Calculated properties

Formula & Space group & Case & measured & Method & Remark & Result \\
\hline
beta-silicon carbide & - & uniaxially strained by +1% along [001] & unstrained SiC (3C (zinc blende), F-43m): highest zone-centre phonon = 797.5 cm⁻¹ (292 K, FTIR reflectance) & r2SCAN & without LO-TO splitting & highest Γ-point phonon frequency 795 1/cm \\
AlFe$_{2}$Gd$_{3}$Ge$_{2}$ & Cmcm, No. 63 & - & - & PBE+U & - & a 4.256 Å; b lattice parameter 10.79 Å; unit cell dimension c 14.37 Å \\
hexagonal dinickel phosphide & - & constrained to the Mn$_{2}$P lattice & - & PW91 & - & density of states within about 0.2 eV of the Fermi energy 0.697 states/eV per atom \\
1T-nickel ditelluride & P-3m1, No. 164 & - & - & LDA & - & density of states within about 0.2 eV of the Fermi energy 0.524 states/eV per atom; ⟨v$_{F}$⟩ 6.113 10⁵ m/s \\
KBiO2 & R-3m & - & - & r2SCAN & - & C13 44.65 GPa; C33 112.5 GPa; C44 34.97 GPa; Poisson's ratio ν$_{H}$ in the Hill approximation 0.274; polycrystalline longitudinal elastic wave velocity v$_{l}$ 4.426 km/s; transverse sound velocity v$_{t}$ of the polycrystalline aggregate 2.469 km/s \\
TaNbN & P4/nmm & - & - & r2SCAN & - & a 3.137 Å; unit cell dimension c 7.998 Å; mass density 12.15 g/cm³; mean nearest-neighbour (NN) spacing 2.240 Å \\
Sn$_{2}$SrAs$_{2}$ & R-3m, No. 166 & +1.6% biaxial strain in (0001), no Poisson relaxation & - & PBEsol & without LO-TO splitting & highest Γ-point phonon frequency 180 1/cm \\
GeSn$_{2}$N$_{4}$ & I-42d, No. 122 & pressure: 8 GPa & - & HSE06@PBE & - & calculated energy gap 1.98 eV \\
defect chalcopyrite Al$_{2}$CdTe$_{4}$ & - & -1.5% (001) biaxial strain & - & LDA & - & lattice strain perpendicular to the (001) planes 1.624 % \\
InY$_{3}$N$_{4}$ & I4/mmm, No. 139 & - & - & PET-OMAD-S (machine-learned potential) & - & G$_{VRH}$ 101.0 GPa; VRH Young's modulus 249.2 GPa; C11 299.8 GPa; C12 79.13 GPa; C13 91.73 GPa; C33 281.7 GPa \\
ZrHfCl$_{8}$ & P2, No. 3 & +1.5% (001) biaxial strain & - & PBE+D3(BJ) & - & mean atomic volume 28.1 Å^3/atom \\
rhombohedral molybdenum disulfide & - & uniaxially strained by +2% along [0001] & unstrained MoS2 (R3m): volume = 17.61 Å³/atom (diffraction) & GFN1-xTB (tight binding) & doubtful: it relaxed to a cell whose proportions differ from the given one's by over 8% & mean atomic volume 18.1 Å^3/atom \\
Hf$_{2}$ZnMgO$_{6}$ & R3, No. 146 & - & - & PBEsol & - & calculated energy gap 4.20 eV \\
AlScYN$_{3}$ & P3m1, No. 156 & - & - & PBE & - & a 3.209 Å; unit cell dimension c 7.772 Å; mass density 4.859 g/cm³; mean nearest-neighbour (NN) spacing 2.230 Å; minimum first-shell coordination distance d$_{min}$ of Y 2.360 Å; longest Y bond length in the first coordination shell 2.363 Å \\
Zr$_{2}$LaKO$_{6}$ & I-42m, No. 121 & - & - & PBEsol & - & direction-averaged hole mass m$_{h}$ (harmonic mean) 1.289 m0 \\
GaSBr & - & sheet, on the lattice of CrSBr & - & PBEsol & - & electron affinity χ 4.76 eV \\
rock-salt CdS & Fm-3m & - & CdS (F-43m): volume = 24.81 Å³/atom (diffraction) & PBEsol & - & mean atomic volume 19.7 Å^3/atom \\
HgF2 & Fm-3m & - & - & PBEsol & doubtful & static dielectric constant 11.0 \\
TaSbI & P3m1, No. 156 & constrained to the TaAsI lattice & - & PBE+D3(BJ) & - & mean nearest-neighbour (NN) spacing 2.763 Å; average Sb-site bond length (3 nearest neighbors) 2.747 Å \\
tetragonal barium titanate & P4mm, No. 99 & - & density = 6.02 g/cm³ (300 K), a = 3.999, c = 4.039 Å (tetragonal perovskite, powder XRD) & PBEsol & - & mass density 6.108 g/cm³; mean nearest-neighbour (NN) spacing 2.083 Å; a 3.956 Å; average Ba-site bond length (8 nearest neighbors) 2.789 Å \\
HfSnS2Se2 & - & sheet, +2% uniaxial strain in its plane, at right angles to a shortest lattice vector & - & r2SCAN & - & a 3.706 Å; b lattice parameter 6.669 Å; mean nearest-neighbour (NN) spacing 2.576 Å; distance between the outermost atomic planes 3.000 Å; minimum first-shell coordination distance d$_{min}$ of S 2.493 Å; longest S bond length in the first coordination shell 2.827 Å \\
MoWS$_{2}$Se$_{2}$ & P3m1, No. 156 & -0.75% (0001) biaxial strain & - & optB86b-vdW & doubtful: it includes the strain energy of another functional's geometry & total energy per atom referenced to zero strain 4.979 meV atom⁻¹ \\
AlGa2P2As & Imm2 & - & - & HSE06@PBE & - & calculated energy gap 2.20 eV \\
Ge$_{5}$Si$_{9}$ & R3m, No. 160 & - & - & PBE & doubtful: it includes the strain energy of another functional's geometry & heat of formation 0.04 eV per atom \\
Al$_{2}$Ga$_{3}$InN$_{6}$ & Cm, No. 8 & - & - & PET-OMat-S (machine-learned potential) & - & G$_{VRH}$ 99.20 GPa; VRH Young's modulus 247.8 GPa \\
Nb$_{2}$LiO$_{5}$ & Cmcm, No. 63 & - & - & LDA & - & heat of formation -2.92 eV per atom \\
Al$_{2}$Y$_{5}$LaO$_{12}$ & Cm, No. 8 & sheared by +1.12% between the [001] and [010] axes & - & LDA & - & electron band mass 0.49 m0 \\
In$_{2}$Ca$_{2}$O$_{5}$ & Ima2, No. 46 & - & - & PBE+D3 & doubtful: the differences between the cells may be largely numerical noise or rounding & direction-averaged hole mass m$_{h}$ (harmonic mean) 0.919 m0 \\
NbTiTa$_{2}$O$_{8}$ & Imm2, No. 44 & constrained to the Ta$_{2}$TiVO$_{8}$ lattice & - & PBE & - & mean nearest-neighbour (NN) spacing 1.964 Å; average Nb-site bond length (6 nearest neighbors) 2.082 Å \\
Cd$_{5}$SeTe$_{4}$ & R3m, No. 160 & - & - & bond-order (force field) & without LO-TO splitting & highest Γ-point phonon frequency 208 1/cm \\
Al$_{2}$GaBN$_{4}$ & Pm, No. 6 & - & - & PBE0 & - & calculated E$_{g}$ (direct) 5.611 eV \\
Cu$_{3}$AuOS & R3m, No. 160 & - & - & PBE & - & G$_{VRH}$ 4.38 GPa; VRH Young's modulus 12.91 GPa; C11 91.43 GPa; C12 79.98 GPa; C13 82.68 GPa; C33 87.19 GPa \\